DFT results

Crystal	Symmetry	System	expt.	Method	Remark	Result
NbBr5	No. 2	geometry: r2SCAN-rVV10	NbBr5 (phase not stated): band gap 2.0 eV	CAM-B3LYP	-	theoretical band gap 5.13 eV
Ni2LuB2C	No. 139	-	-	BEEF-vdW	-	energy of formation -0.46 eV per atom
Heusler SnCuRh2	-	-	volume 14.51 Å³/atom (diffraction)	MACE-MPA-0 (a learned potential that was trained on PBE), at its own relaxed structure and not DFT's	-	volume 15.1 Å³ per atom
double perovskite Ba2MgWO6	Fm-3m	-	highest zone-centre phonon 812 cm⁻¹ (powder, Raman)	PBEsol	without LO-TO splitting	top optical phonon 806 cm⁻¹
Al2Fe3Si3O12	No. 230	-	-	r2SCAN0	-	net moment 0.20 μB per atom
alpha-Co2SiO4	-	-	-	PBE0	-	theoretical band gap 4.85 eV
Heusler AlHfPd2	No. 225	-	a = 6.367 Å (295 K, powder X-ray diffraction)	vdW-DF2	-	lattice constant a 6.566 Å
B2 AuSc	-	-	a = 3.369 Å (experimental lattice constant quoted from earlier work)	SCAN	-	lattice constant a 3.354 Å